Computed values

Formula, Symmetry, Case, measured, Theory, Remark, Result
gallium(III) antimonide, -, "ε_biax = +2% in the (001) plane, all other strains zero", -, r2SCAN meta-GGA, -, nearest-neighbor distance averaged over all atoms 2.691 Å; shortest center-to-vertex distance in the Ga coordination polyhedron 2.691 Å; longest center-to-vertex distance in the Ga coordination polyhedron 2.691 Å
Al4P2BiSb, #115, -, -, r2SCAN meta-GGA, without LO-TO splitting, top zone-centre optical mode 414 1/cm
In2PBi, R3m, -, -, r2SCAN meta-GGA, -, calculated density 6.144 g/cm³; nearest-neighbor distance averaged over all atoms 2.680 Å; lattice parameter a 4.462 Å; c 44.17 Å; mean bond length between the Bi site and its 4 nearest neighbours 2.853 Å
MgSn3O4, #38, -, -, HSE06 hybrid DFT, -, effective mass of electrons 0.31 m_0
Si4C3Ge, #121, uniaxially strained by +1% along [110], -, AM05, -, computed band gap 0.00 eV
NbS2IBr, #2, in the NbSe2IBr lattice, -, HSE06+D3(BJ), -, computed band gap 2.22 eV
CaMg2N2O8, #147, -, -, HSE06 hybrid DFT, -, computed minimum direct energy gap 6.859 eV; single-crystal elastic constant C11 84.38 GPa; single-crystal elastic constant C12 101.1 GPa; single-crystal elastic constant C13 69.49 GPa; single-crystal elastic constant C33 164.8 GPa; single-crystal elastic constant C44 0.85 GPa
Hf3Si2, #127, (001) in-plane biaxial strain of -1%, -, r2SCAN meta-GGA, -, strain along the (001) plane normal 0.816 %
IrCuAl4, #166, -, -, DFT-LDA, -, density of states within about 0.2 eV of the Fermi energy 0.335 states/eV per atom
LuNbO4, C2/c, on the lattice of BiNbO4, -, HSE06 hybrid DFT, -, computed band gap 5.14 eV
CuNbO3, #12, "ε_biax = +2% in the (001) plane, all other strains zero", "unstrained CuNbO3 (C2/m): smallest direct gap 2.09 eV (powder, diffuse reflectance)", HSE06 hybrid DFT, -, computed minimum direct energy gap 2.350 eV; strain energy 5.474 meV per atom; direction-averaged in-plane stress σ_ip (positive for tension) 3.074 GPa
half-Heusler ZrCoBi, -, uniaxially strained by +2% along [110], -, DSH+SOC, -, computed minimum direct energy gap 1.366 eV
ordered Cs2CaTe0.5S1.5, #8, -, -, HSE06 hybrid DFT, -, calculated density 3.347 g/cm³; nearest-neighbor distance averaged over all atoms 3.049 Å; lattice parameter a 15.92 Å; cell length b 7.311 Å; c 8.024 Å; angle between the a and c axes of the conventional cell 117.4 degrees
SnHfSi2O8, C2/m, -, -, r2SCAN meta-GGA, -, volume 10.0 Å³/atom
KRbSe, #216, -, -, HSE06 hybrid DFT, -, computed band gap 2.81 eV
Cs2LiTlCl6, #225, (001) in-plane biaxial strain of +1%, -, HISS, -, computed band gap 3.40 eV
W4MoAl, #123, -, -, HSE06 hybrid DFT, without LO-TO splitting, top zone-centre optical mode 353 1/cm
tetragonal TlInTe2, I4/mcm, at 4.5 GPa, TlInTe2 (I4/mcm) at ambient pressure: volume 32.28 Å³/atom (diffraction), DFT (PBEsol), -, volume 27.8 Å³/atom
CaNi4O8, #166, uniaxially strained by -0.5% along [0001], -, r2SCAN meta-GGA, -, lowest optical phonon frequency at Γ (imaginary shown as negative) 146.0 1/cm
YZrAg4, #65, -, -, optB88-vdW, doubtful: it includes the strain energy of another functional's geometry, formation energy per atom -0.22 eV atom⁻¹
V4FeNi, #123, -, -, r2SCAN meta-GGA, doubtful, formation energy per atom -0.07 eV atom⁻¹
GdPdZn2Al, #44, -, -, r2SCAN meta-GGA, -, formation energy per atom -0.55 eV atom⁻¹
SrAg2Se2, P-3m1, -, -, DFT (PBEsol), -, volume 23.8 Å³/atom
ordered InP0.4As0.6, #8, at a pressure of 3 GPa, "InP0.4As0.6 (alloy, F-43m): band gap 0.79 eV (film, 77 K, photoluminescence)", HSE06 hybrid DFT, -, computed band gap 1.02 eV